First-principles data

crystal; symmetry; case; expt.; method; result
AuAg2Sb4; C2/m; -; -; PBEsol+D3(BJ); electronic density of states near the Fermi level (within about 0.2 eV) 0.394 states/eV per atom
tetragonal Ni4Ag; I4/m, #87; -; -; r2SCAN; "electronic density of states near the Fermi level (within about 0.2 eV) 1.065 states/eV per atom; degree of spin polarisation around E_F -71.47 %; largest atomic spin magnetic moment 0.706 Bohr magnetons"
tetragonal CuGe4Se3Te2; I4mm, #107; at 1 GPa; -; optB88-vdW; electronic density of states near the Fermi level (within about 0.2 eV) 0.478 states/eV per atom
orthorhombic Ta3Pd; Cmcm, #63; -; -; r2SCAN; electronic density of states near the Fermi level (within about 0.2 eV) 0.797 states/eV per atom
tetragonal HfCr4Al3; P4/mmm, #123; on the lattice of TaCr4Al3; -; PBEsol+DMFT; "maximum dynamically screened moment of a d shell in the paramagnetic state 2.591 Bohr magnetons; maximum instantaneous local moment of a d shell 3.069 Bohr magnetons"
monoclinic C22H16N2; P2_1/c, #14; at 2 GPa; -; HSE06+D3; calculated E_gap 2.55 eV
BaCu2O2; I41/amd; +1% uniaxial strain along [001]; unstrained BaCu2O2 (I41/amd): volume 16.48 Å³/atom (diffraction); SevenNet-l3i5 (machine-learned potential); V/N 17.0 Å^3/atom
trigonal NaAgRuCl6; P312, #149; -; -; CAM-B3LYP; largest atomic spin magnetic moment 1.643 Bohr magnetons
LaIn2O4; Cmcm; -; -; r2SCAN; "calculated density 7.156 g/cm³; average nearest-neighbor distance 2.263 angstrom; length of lattice vector a 3.403 angstrom; cell length b 10.85 angstrom; c-axis lattice parameter 10.88 angstrom; In-site bond length averaged over the 6 nearest neighbours 2.303 angstrom"
Ca4Zr3O10; I4/mmm; at 6 GPa; -; r2SCAN; m_e* 0.53 m0
α-tetrathiafulvalene (C6H4S4); -; at 1.5 GPa; -; CAM-B3LYP; calculated E_gap 4.96 eV
orthorhombic Ba2IrCuGa4; Amm2, #38; on the lattice of Ba2IrCuAl4; -; SOGGA; electronic density of states near the Fermi level (within about 0.2 eV) 0.573 states/eV per atom